Simulation summary

1. terbium aluminum germanide TbAl₂Ge₂ (P3̄m1): vdW-DF-cx volume 20.5 Å³/atom [measured: volume = 20.72 Å³/atom (diffraction)]
2. neodymium antimonide Nd₂Sb (I4/mmm): r2SCAN+rVV10 volume 30.5 Å³/atom [measured: volume = 29.85 Å³/atom (298 K, diffraction)]
3. cadmium beryllium sulfide Cd₄BeS₅ (I4̄): HSE volume 22.7 Å³/atom
4. Ga1 Ge1 O3 (P3̄1m): r²SCAN volume 12.5 Å³/atom
5. Ag3 As1 Mo3 O13 (P1̄): HSE volume 14.1 Å³/atom
6. Cu1 O1 Se1 Y1 (P4/nmm): r²SCAN volume 16.4 Å³/atom
7. kesterite CuZn₂InS₄: r²SCAN volume 20.4 Å³/atom
8. Al1 C1 O1 Sc1 (P6₃mc): HSE volume 11.5 Å³/atom [measured: Al1 C1 O1 Sc1 (R-3m): volume = 11.55 Å³/atom (293 K, diffraction)]